Computed values

We ran GGA-PBEsol on tetragonal Pt2CuIn [P4/mmm, No. 123] (remark: without LO-TO splitting) and found that its top optical phonon is 197 cm-1.
When tungstenite (tungsten(IV) sulfide) [P63/mmc, No. 194] (P = 6 GPa) is calculated with r²SCAN+D3(BJ) (remark: without LO-TO splitting), the top optical phonon is 462 cm-1. Experimentally, WS2 (P63/mmc) has a highest zone-centre phonon of 438 cm⁻¹ (at 300 K, by infrared reflectance, on a pressed pellet).
When tetragonal BaNa2Y [P4/mmm, No. 123] (constrained to the BaCa2Y lattice) is calculated with GGA-PBEsol (remark: without LO-TO splitting), the top optical phonon is 146 cm-1.
When rhombohedral KHBr2 [R-3m, No. 166] (constrained to the KHCl2 lattice) is calculated with GGA-PBEsol (remark: without LO-TO splitting), the top optical phonon is 1181 cm-1.
We ran GGA-PBEsol on tetragonal ScZr2NbO8 [I-4, No. 82] (remark: without LO-TO splitting) and found that its top optical phonon is 776 cm-1.
When orthorhombic CaLaSi2 [Cmcm, No. 63] is calculated with GGA-PBEsol (remark: without LO-TO splitting), the top optical phonon is 363 cm-1.
When rhombohedral NiCoO2 [R-3m, No. 166] (ε_biax = +3.6% in the (0001) plane) is calculated with rigid-ion Morse (force field) (remark: without LO-TO splitting), the top optical phonon is 792 cm-1.
We ran DFT-LDA on L12 Pt3Ag [Pm-3m, No. 221] ((001) plane strained biaxially by +2.4%, remaining dimensions unchanged) (remark: without LO-TO splitting) and found that its top optical phonon is 194 cm-1.
When monoclinic CaSnC4N4S4 [C2, No. 5] (constrained to the CaPbC4N4S4 lattice) is calculated with PET-OMAD-S (machine-learned potential) (remark: without LO-TO splitting), the top optical phonon is 2023 cm-1.
We ran r²SCAN on tetragonal copper magnesium tin selenide (Cu2MgSnSe4) [I-42m, No. 121] (remark: without LO-TO splitting) and found that its top optical phonon is 296 cm-1.
When Ti2MoNbRu4 [P4/mmm] is calculated with GGA-PBEsol (remark: without LO-TO splitting), the top optical phonon is 271 cm-1.
When trigonal Mg2Sc2S2Se3 [P-3m1, No. 164] is calculated with r²SCAN+D3(BJ) (remark: without LO-TO splitting), the top optical phonon is 474 cm-1.
We ran r²SCAN+D4 on cubic Al3BN4 [P-43m, No. 215] (ε_biax = -0.5% in the (110) plane) (remark: without LO-TO splitting) and found that its top optical phonon is 798 cm-1.
We ran GGA-PBEsol on tetragonal K2GeCl6 [I4/m, No. 87] (under +3% shear between [100] and [001]) (remark: without LO-TO splitting) and found that its top optical phonon is 307 cm-1.
We ran r²SCAN on monoclinic Mg3ZnSe3Te [Pm, No. 6] (constrained to the Cd3ZnSe3Te lattice) (remark: without LO-TO splitting) and found that its top optical phonon is 277 cm-1.
When HfAg2 [P4/nmm] is calculated with GGA-PBEsol (remark: without LO-TO splitting), the top optical phonon is 170 cm-1.